Compound  Space group  lab value  Method  Remark  Result
Cm2Zr3O9  P1, no. 1  -  r2SCAN  -  largest atomic moment 6.31 μB; magnetisation 0.00 T; lead of parallel spins over the best other order -12 meV per magnetic atom
K3Co2O3(PO4)  P1, no. 1  -  PBE  -  largest atomic moment 2.20 μB; magnetisation 0.00 T; lead of parallel spins over the best other order -249 meV per magnetic atom
Tl2NiCoCl6  P2_1/m, no. 11  -  r²SCAN+U+rVV10  the magnetic order is undecided  largest atomic moment 2.66 μB; magnetisation 0.00 T; lead of parallel spins over the best other order -1 meV per magnetic atom
K2TcCl6  P2_1/c, no. 14  -  r²SCAN+rVV10  -  largest atomic moment 2.06 μB; magnetisation 0.00 T; lead of parallel spins over the best other order -11 meV per magnetic atom
GdScSi  P4/nmm, no. 129  -  r²SCAN+rVV10  -  largest atomic moment 7.37 μB; magnetisation 1.49 T; size of the spin polarisation at Fermi level 40 %; lead of parallel spins over the best other order 16 meV per magnetic atom
Au2ReBr2Cl4  P2_12_12, no. 18  -  r²SCAN+rVV10  -  largest atomic moment 1.55 μB; magnetisation 0.00 T; size of the spin polarisation at Fermi level 0.0 %; lead of parallel spins over the best other order -40 meV per magnetic atom
Fe5CoB2  Amm2, no. 38  -  r2SCAN  -  largest atomic moment 3.01 μB; magnetisation 2.14 T; size of the spin polarisation at Fermi level 2 %; lead of parallel spins over the best other order 18 meV per magnetic atom
Na2CrO3  Cmcm  -  r²SCAN+U  -  largest atomic moment 1.41 μB; magnetisation 0.00 T; lead of parallel spins over the best other order -96.4 meV per magnetic atom
LiCuMn3S4  Pban, no. 50  -  PBE  -  largest atomic moment 3.66 μB; magnetisation 0.00 T; lead of parallel spins over the best other order -545 meV per magnetic atom
Na2CuFe2O6  P312, no. 149  -  r2SCAN  -  largest atomic moment 3.88 μB; magnetisation 0.00 T
V3S4  C2/m, no. 12  -  r2SCAN  -  largest atomic moment 1.84 μB; magnetisation 0.00 T; size of the spin polarisation at Fermi level 0.0 %; lead of parallel spins over the best other order -107 meV per magnetic atom
Cs2LiV3F12  R-3m, no. 166  -  r²SCAN+U  the magnetic order is undecided  largest atomic moment 1.51 μB; magnetisation 0.25 T; lead of parallel spins over the best other order 0.0 meV per magnetic atom
LaGdAgSbTe2  Cmcm, no. 63  -  r2SCAN  -  largest atomic moment 7.03 μB; magnetisation 0.00 T; lead of parallel spins over the best other order -1 meV per magnetic atom
Cr2GeC MAX phase  -  -  r2SCAN  -  largest atomic moment 1.94 μB; magnetisation 0.00 T; size of the spin polarisation at Fermi level 0.0 %; lead of parallel spins over the best other order -52 meV per magnetic atom
FePt3  I4/mmm  FePt3 (Cu3Au type, Pm-3m): ordered moment = 3.3 μB (for Fe, atomically ordered, neutron diffraction); FePt3 (disordered, Fm-3m): saturation moment per atom = 1 μB (disordered by plastic deformation, 24.9 at.% Fe)  r2SCAN  -  largest atomic moment 3.48 μB; magnetisation 0.85 T; size of the spin polarisation at Fermi level 25 %; lead of parallel spins over the best other order 91 meV per magnetic atom
CaMo6Se2S6  R-3, no. 148  -  r2SCAN  the magnetic order is undecided  largest atomic moment 0.14 μB; magnetisation 0.06 T; size of the spin polarisation at Fermi level 15 %; lead of parallel spins over the best other order 2 meV per magnetic atom
Na2RuNbO6  Fm-3m  -  r2SCAN  -  largest atomic moment 1.32 μB; magnetisation 0.00 T; size of the spin polarisation at Fermi level 0.0 %; lead of parallel spins over the best other order -179.1 meV per magnetic atom
AuIrF7  Imma, no. 74  -  PBE  -  largest atomic moment 1.02 μB; magnetisation 0.00 T; size of the spin polarisation at Fermi level 0.0 %; lead of parallel spins over the best other order -22 meV per magnetic atom
KScV3O5  R3m, no. 160  -  r²SCAN+U  the magnetic order is undecided  largest atomic moment 2.14 μB; magnetisation 0.25 T; size of the spin polarisation at Fermi level 23 %; lead of parallel spins over the best other order -190 meV per magnetic atom
double perovskite Y2CoRuO6  -  ordered moment = 1.71 μB (for Co)  r2SCAN  -  largest atomic moment 2.45 μB; magnetisation 0.00 T; lead of parallel spins over the best other order -37 meV per magnetic atom
Ca4Fe2Ti2O11  Cc, no. 9  -  r2SCAN  -  largest atomic moment 3.73 μB; magnetisation 0.00 T; lead of parallel spins over the best other order -249 meV per magnetic atom
LiGdO2  Pnma, no. 62  -  PBE  -  largest atomic moment 6.77 μB; magnetisation 0.00 T; lead of parallel spins over the best other order -6 meV per magnetic atom
FeNbTe2  P3m1, no. 156  -  r²SCAN+rVV10  -  largest atomic moment 1.85 μB; magnetisation 0.00 T; size of the spin polarisation at Fermi level 0.0 %; lead of parallel spins over the best other order -33 meV per magnetic atom
KVCl3  Pnma, no. 62  -  r²SCAN+U+rVV10  -  largest atomic moment 2.50 μB; magnetisation 0.00 T; lead of parallel spins over the best other order -18 meV per magnetic atom
Ti6Sb2N  P-3m1, no. 164  -  r2SCAN  the magnetic order is undecided  largest atomic moment 0.03 μB; magnetisation 0.03 T; size of the spin polarisation at Fermi level 6 %; lead of parallel spins over the best other order 0.1 meV per magnetic atom
LiMnPO4  Pnma  ordered moment = 5.2 μB (olivine, for Mn, neutron diffraction)  r2SCAN  -  largest atomic moment 4.20 μB; magnetisation 0.00 T; lead of parallel spins over the best other order -21 meV per magnetic atom
GdPtSi  P63/mmc  -  r2SCAN  -  largest atomic moment 7.09 μB; magnetisation 0.00 T; size of the spin polarisation at Fermi level 0.0 %; lead of parallel spins over the best other order -2 meV per magnetic atom
NpPS  P2_1/m, no. 11  -  r2SCAN  -  largest atomic moment 3.56 μB; size of the spin polarisation at Fermi level 56 %
SrFeO3  R-3m, no. 166  SrFeO3 (Pm-3m): saturation moment per atom = 0.7 μB (in a saturating field, 4 K, pulsed-field magnetization along [111]); SrFeO3 (perovskite, Pm-3m): ordered moment = 2.7 μB (for Fe, 77 K, helical spin structure)  r2SCAN  -  largest atomic moment 3.44 μB; magnetisation 0.70 T
SrMnN2  I-42d, no. 122  -  PBEsol  -  largest atomic moment 1.08 μB; magnetisation 0.00 T; size of the spin polarisation at Fermi level 0.0 %; lead of parallel spins over the best other order -16 meV per magnetic atom
Mn2ReO6  P-31m  -  r2SCAN  -  largest atomic moment 3.14 μB; magnetisation 0.00 T; size of the spin polarisation at Fermi level 0.0 %; lead of parallel spins over the best other order -147.1 meV per magnetic atom
Ni(OH)3  R3c  -  r²SCAN+U+rVV10  -  largest atomic moment 1.13 μB; magnetisation 0.24 T; size of the spin polarisation at Fermi level 100 %